DFT results

Calculations on titanium orthosilicate (TiSiO4) (P2, #3) with PBEsol yield an a-axis length of 5.792 Å, a unit-cell parameter b of 5.313 Å, a cell parameter along the c axis of 9.206 Å, a density of 2.461 g/cm^3, a ⟨d_NN⟩ of 1.683 Å and a β angle of the conventional unit cell of 90.14 degrees. Calculations on intermetallic Fe2Rh3In (P-3m1, #164) (+1% equibiaxial strain in (11-20)) with PBEsol yield an a-axis length of 4.309 Å, a cell parameter along the c axis of 5.375 Å, a density of 10.38 g/cm^3, a ⟨d_NN⟩ of 2.583 Å, a distance from rhodium to the closest atom in its first coordination shell of 2.553 Å and a longest Rh bond length in the first coordination shell of 3.251 Å. Calculations on the sodium silver mercury oxide NaAgHgO2 (I4mm, #107) (under an applied pressure of 5 GPa) with PBEsol yield an a-axis length of 3.290 Å, a cell parameter along the c axis of 13.21 Å, a density of 8.438 g/cm^3, a ⟨d_NN⟩ of 2.126 Å and a volumetric strain of -6.339 %. With PBEsol, we obtain for FeB-type titanium monosilicide (Pnma, #62) (+0.8% equibiaxial strain in (010)) an a-axis length of 6.504 Å, a unit-cell parameter b of 3.603 Å, a cell parameter along the c axis of 5.004 Å, a density of 4.303 g/cm^3, a ⟨d_NN⟩ of 2.475 Å and a distance from silicon to the closest atom in its first coordination shell of 2.392 Å. When TiSi (Pnma) is measured, a = 6.55, b = 3.64, c = 4.99 Å (published cell of synthetic TiSi, on the paper's own axes). When unstrained TiSi (FeB type, Pnma) is measured, the density is 4.34 g/cm³. With PBEsol, we obtain for Ti6SeS5 (P-6m2, #187) (+1.5% equibiaxial strain in (0001)) an a-axis length of 3.279 Å, a cell parameter along the c axis of 19.23 Å, a density of 4.881 g/cm^3, a ⟨d_NN⟩ of 2.468 Å, a distance from titanium to the closest atom in its first coordination shell of 2.450 Å and a longest Ti bond length in the first coordination shell of 2.570 Å. Calculations on Ga7As6Sb (I-4m2, #119) (-0.8% equibiaxial strain in (001)) with PBEsol yield an a-axis length of 4.024 Å, a cell parameter along the c axis of 40.25 Å, a density of 5.399 g/cm^3, a ⟨d_NN⟩ of 2.464 Å, a distance from antimony to the closest atom in its first coordination shell of 2.583 Å and a longest Sb bond length in the first coordination shell of 2.583 Å. With PBE, we obtain for intermetallic Hg3Bi2 (P-3m1, #164) (remark: doubtful) an a-axis length of 4.455 Å and a cell parameter along the c axis of 9.972 Å. Calculations on TiTaSi4 (F222) (-2.4% uniaxial strain along [100]) with PBE yield an a-axis length of 4.702 Å, a unit-cell parameter b of 8.359 Å, a cell parameter along the c axis of 8.668 Å, a density of 6.651 g/cm^3, a ⟨d_NN⟩ of 2.544 Å and a distance from tantalum to the closest atom in its first coordination shell of 2.593 Å. Calculations on ordered W0.5Mo0.5O3 (Pm, #6) (+3% equibiaxial strain in (001)) with rVV10 yield an a-axis length of 3.992 Å, a unit-cell parameter b of 3.858 Å, a cell parameter along the c axis of 7.016 Å, a density of 5.958 g/cm^3, a ⟨d_NN⟩ of 1.798 Å and a distance from oxygen to the closest atom in its first coordination shell of 1.688 Å. With PBEsol, we obtain for TaSiC2 (P63mc, #186) (+1.2% equibiaxial strain in (0001)) an a-axis length of 3.244 Å, a cell parameter along the c axis of 10.88 Å, a density of 7.807 g/cm^3, a ⟨d_NN⟩ of 1.968 Å, a distance from silicon to the closest atom in its first coordination shell of 1.936 Å and a longest Si bond length in the first coordination shell of 1.954 Å. With PBE+U, we obtain for the barium vanadium oxide BaV3O7 (Pmmn, #59) an a-axis length of 5.386 Å, a unit-cell parameter b of 10.62 Å and a cell parameter along the c axis of 6.034 Å. Calculations on beta-tantalum (P42/mnm, #136) (-2% axial strain in the [001] direction) with PBEsol yield an a-axis length of 10.19 Å, a cell parameter along the c axis of 5.175 Å, a density of 16.77 g/cm^3, a ⟨d_NN⟩ of 2.697 Å, a distance from tantalum to the closest atom in its first coordination shell of 2.583 Å and a longest Ta bond length in the first coordination shell of 3.333 Å. In experiments on unstrained Ta (tetragonal beta-uranium type, P42/mnm), a = 10.194, c = 5.313 Å (X-ray diffraction). In experiments on unstrained Ta (β, P42/mnm), the density is 16.326 g/cm³. Calculations on ordered CuGa0.5Al1.5 (Pmmm, #47) with PBE yield an a-axis length of 2.911 Å, a unit-cell parameter b of 4.120 Å, a cell parameter along the c axis of 8.258 Å, a density of 4.657 g/cm^3 and a ⟨d_NN⟩ of 2.523 Å. With PBE, we obtain for ordered NiSi0.75Ge0.25 (Pm, #6) (-2.25% equibiaxial strain in (001)) an a-axis length of 5.093 Å, a unit-cell parameter b of 3.332 Å, a cell parameter along the c axis of 5.828 Å, a density of 6.576 g/cm^3, a ⟨d_NN⟩ of 2.290 Å and a distance from silicon to the closest atom in its first coordination shell of 2.268 Å. Calculations on SnGe7 (Cm) (+1% biaxial strain in the (001) plane) with PBEsol yield an a-axis length of 13.69 Å, a unit-cell parameter b of 4.128 Å, a cell parameter along the c axis of 7.056 Å, a density of 5.308 g/cm^3, a ⟨d_NN⟩ of 2.484 Å and a distance from tin to the closest atom in its first coordination shell of 2.595 Å. Calculations on GaB5N4As2 (P3m1, #156) (under an applied pressure of 8 GPa) with rev-vdW-DF2 yield an a-axis length of 2.552 Å, a cell parameter along the c axis of 21.62 Å, a density of 4.489 g/cm^3, a ⟨d_NN⟩ of 1.736 Å, a distance from arsenic to the closest atom in its first coordination shell of 2.226 Å and a longest As bond length in the first coordination shell of 2.552 Å. With r²SCAN, we obtain for HfNb2CN2 (P3m1, #156) an a-axis length of 3.169 Å, a cell parameter along the c axis of 7.757 Å, a density of 9.955 g/cm^3 and a ⟨d_NN⟩ of 2.225 Å. Calculations on Si3Ge2Sn (Imm2) (+2.4% biaxial strain in the (001) plane) with r²SCAN yield an a-axis length of 4.109 Å, a unit-cell parameter b of 4.129 Å, a cell parameter along the c axis of 16.84 Å, a density of 4.048 g/cm^3, a ⟨d_NN⟩ of 2.461 Å and a distance from tin to the closest atom in its first coordination shell of 2.574 Å. Calculations on the zirconium titanium oxide Zr2TiO6 (Immm, #71) with PBEsol yield an a-axis length of 3.542 Å, a unit-cell parameter b of 4.980 Å, a cell parameter along the c axis of 10.50 Å, a density of 5.854 g/cm^3 and a ⟨d_NN⟩ of 2.116 Å. With PBE, we obtain for the vanadium aluminum antimonide V6AlSb (Pm-3, #200) (-3% equibiaxial strain in (111)) an a-axis length of 4.851 Å, a density of 6.634 g/cm^3, a ⟨d_NN⟩ of 2.439 Å, a distance from aluminum to the closest atom in its first coordination shell of 2.692 Å, a longest Al bond length in the first coordination shell of 2.698 Å and a lattice strain perpendicular to the (111) planes of 4.168 %. Calculations on intermetallic Fe13Co3 (P4/mmm, #123) (+3% equibiaxial strain in (001)) with PBE yield an a-axis length of 5.874 Å, a cell parameter along the c axis of 5.529 Å, a density of 7.859 g/cm^3, a ⟨d_NN⟩ of 2.491 Å, a distance from iron to the closest atom in its first coordination shell of 2.487 Å and a longest Fe bond length in the first coordination shell of 2.503 Å. With PBE, we obtain for chalcopyrite magnesium silicon nitride an a-axis length of 4.623 Å, a cell parameter along the c axis of 8.078 Å, a density of 3.093 g/cm^3, a ⟨d_NN⟩ of 1.849 Å, a distance from silicon to the closest atom in its first coordination shell of 1.763 Å and a longest Si bond length in the first coordination shell of 1.763 Å. In the lab, MgSiN2 (Pna21) shows a density of 3.12 g/cm³ (X-ray density, X-ray powder diffraction). With PBEsol, we obtain for Cs2CoSe2 (Ibam) (+0.8% biaxial strain in the (100) plane) (remark: not the ground state) an a-axis length of 7.269 Å, a unit-cell parameter b of 14.24 Å, a cell parameter along the c axis of 6.511 Å, a density of 4.757 g/cm^3, a ⟨d_NN⟩ of 2.863 Å and a distance from cobalt to the closest atom in its first coordination shell of 2.404 Å. Calculations on NbWGeSi3 (Amm2, #38) (+3.6% equibiaxial strain in (100)) with PBEsol yield an a-axis length of 4.561 Å, a unit-cell parameter b of 4.770 Å, a cell parameter along the c axis of 8.365 Å, a density of 7.915 g/cm^3, a ⟨d_NN⟩ of 2.657 Å and a distance from niobium to the closest atom in its first coordination shell of 2.650 Å.